Simulation summary

[r2SCAN+D3(BJ)] beta-GaS, 2D slab, 1L: electron affinity = 3.69 eV
[GGA-PBEsol] CdSnTe2 in R-3m, #166, (11-20) surface plane, 4.4 Å thick film: electron affinity = 4.14 eV
[GGA-PBE] tetragonal GaAgS2, (110) surface plane, 4.0 Å thick film: electron affinity = 3.79 eV
[PBE+D3(BJ)] GeSiO4 in C2221, #20, (110) surface plane, 15.2 Å thick film: electron affinity = 4.09 eV
[LDA] orthorhombic SnSe in Pnma, #62, 2D slab, 1L (remark: doubtful: the k-points may have missed a band edge, or a crossing of bands): electron affinity = 3.68 eV [expt.: SnSe (orthorhombic (GeS-type, Pnma)): electron affinity 4.03 eV ((100) face, photoemission plus optical absorption)]
[WC] CdGeN2 in P3m1, #156, (11-20) surface plane, 4.9 Å thick film: electron affinity = 5.02 eV
[GGA-PBEsol] In5P4As in Imm2, #44, (100) surface plane, 8.5 Å thick film: electron affinity = 3.84 eV
[r²SCAN] wolframite-type ScNbO4 in P2/c, (001) surface, 5.1 Å film: electron affinity = 3.86 eV